Crystal; Symmetry; Case; observed; Method; Remark; Result
SrRu2S4O2; C2, no. 5; -; -; MACE-MPA-0 (machine-learned potential); doubtful: it relaxed to a cell whose proportions differ from the given one's by over 8%; mean atomic volume 19.2 Å³/atom
PbSi4C2Ge3; Imm2, no. 44; -; -; HSE06; -; mean atomic volume 18.0 Å³/atom
columbium; Fddd, no. 70; -; Nb (Im-3m): volume = 18.56 Å³/atom (diffraction); r²SCAN; -; mean atomic volume 18.4 Å³/atom
Al3PSb2; I-4m2; +0.5% biaxial strain in the (110) plane; -; HSE06; -; calculated Eg^dir 1.445 eV
Ga4TeS3; P3m1, no. 156; (0001)-plane biaxial strain: -1.5%; -; rVV10; -; mean atomic volume 24.1 Å³/atom
iron arsenide sulfide; P21/c, no. 14; at 4.5 GPa; -; PBEsol; without LO-TO splitting; top zone-centre optical mode 490 cm^-1
Ba2MgSb2; Cmc21, no. 36; -; -; PBEsol; without LO-TO splitting; top zone-centre optical mode 234 cm^-1
Ga4NP2Sb; P-4m2, no. 115; -; -; PBEsol; -; E_form -0.14 eV atom⁻¹
K3Mg2F7; I4/mmm, no. 139; -; -; r2SCAN+D3(BJ)-ATM; -; average electron effective mass 0.61 m0
InGa2Al2As5; Cm, no. 8; -; -; r²SCAN; -; calculated energy gap 1.21 eV
MgSc2Rh; P4mm, no. 99; at 6 GPa; -; HISS; -; "average DOS within approximately ±0.2 eV of the Fermi level 0.296 states/eV per atom; electron spin polarization in an energy window around EF 66.32 %; maximum local spin moment 0.605 μ_B"
Sn5GeS2Se2Te2; Cm, no. 8; -; -; PBEsol; -; largest normal-mode wavenumber at the simulation cell's Brillouin-zone center 201.9 cm^-1